Within PBE, niobium germanide (Nb<sub>5</sub>Ge<sub>3</sub>) (I4/mcm) is found to have a volume of 16.9 Å³/atom.

EuGa2Se4 (Fddd) was studied in B3LYP, where its volume equals 28.6 Å³/atom. In the lab, it shows a volume of 26.18 Å³/atom (diffraction).